When Mg2H(BH4)3 (No. 5) is calculated with HSE06, the theoretical minimum direct energy gap is 7.42 eV.
When Fe2Al (No. 164) is calculated with r2SCAN, the mass per unit volume is 6.23 g/cm³, the energy relative to competing phases is -31 meV per atom, the E_coh is 4.53 eV per atom and the electronic DOS g(E_F) is 0.37 per eV per atom.
We ran HSE06 on LiVSiO5 (P21/m) and found that its theoretical band gap is 3.6 eV.
When Rb2HgCl2F2 (No. 139) is calculated with r2SCAN, the theoretical band gap is 2.7 eV.
We ran r2SCAN on WNi4P2 (P42/mnm) and found that its magnetic moment is 0.0 μB/atom.
When Si2BON3 (No. 169) is calculated with r2SCAN, the theoretical minimum direct energy gap is 5.40 eV.
We ran HSE06 on LiBaI2Br (No. 63) and found that its theoretical band gap is 4.3 eV.
When Na3Cr2Ti3O10 (No. 10) is calculated with r²SCAN+U, the enthalpy of formation is -2.7 eV per atom.
We ran PBE on BaB2Se4 (No. 66) and found that its V/N is 25 Å³/atom.
We ran r2SCAN on U2O3(AsO4)2 (I4/mmm) (no spin) and found that its theoretical band gap is 2.5 eV.
When CsSrBi (No. 189) is calculated with r²SCAN+rVV10, the enthalpy of formation is -0.8 eV per atom.
We ran r2SCAN on FeRuTe4 (P2/m) and found that its magnetic moment is 0.0 μB/atom.
We ran r²SCAN+U on NiFeO(AsO4) (No. 91) and found that its maximum altermagnetic spin splitting is 0.44 eV, its average altermagnetic (AM) splitting of opposite-spin bands is 0.095 eV and its altermagnetic (AM) stabilisation energy ΔE = min(E_non-AM) − min(E_AM) is 7.4 meV per magnetic atom.
We ran r2SCAN on KTcO(PO4) (No. 8) and found that its enthalpy of formation is -2.1 eV per atom.
We ran r²SCAN+U on Mn2SnF12 (No. 148) and found that its enthalpy of formation is -2.5 eV per atom.
When vanadium(IV) fluoride (VF4) (No. 14) is calculated with PBEsol, the frontier d-band width is 1.35 eV, the largest hopping integral in the frontier d bands is 0.151 eV, the electronic dimensionality from the connectivity of the dominant hopping integrals is 2 and the on-site energy spread within the frontier d manifold is 0.41 eV.
When KCu2TaS4 (No. 40) is calculated with HSE06, the theoretical band gap is 3.0 eV.
In experiments on Li2TiF6 (P42/mnm), the volume is 10.64 Å³/atom (diffraction). We ran the RPA on the volume (on PBEsol's orbitals) on trirutile-type lithium hexafluorotitanate and found that its volume in the random-phase approximation is 10.59 Å³/atom.
When Sr2NiTaO6 (No. 225) is calculated with r²SCAN+U (remark: the magnetic order is undecided), the largest atomic magnetic moment is 1.24 μ_B, the magnetisation μ_0M is 0.10 T, the Fermi-level spin polarization magnitude is 100 % and the E(lowest non-FM order) − E(FM) is 0.4 meV per magnetic atom.
When MnCrTe2I (No. 62) is calculated with r²SCAN+rVV10, the largest atomic magnetic moment is 4.27 μ_B, the magnetisation μ_0M is 0.68 T, the Fermi-level spin polarization magnitude is 100 % and the E(lowest non-FM order) − E(FM) is 42 meV per magnetic atom.
We ran PBE on Na3BS3 (P-1) and found that its magnetic moment is 0.0 μB/atom.
We ran r2SCAN on Sr2CuNiO4 (P4/mmm) and found that its V/N is 13 Å³/atom.
When Sm2MnCrO6 (No. 14) is calculated with r2SCAN, the enthalpy of formation is -3.1 eV per atom.
When BaFe2Se2S2 (No. 8) is calculated with r²SCAN linear response, the spin-wave bandwidth (linear response) is 245 meV, the linear-response Curie–Weiss temperature Θ_CW is -2281 K and the spin-wave velocity v_sw from linear-response theory is 106.8 km s⁻¹.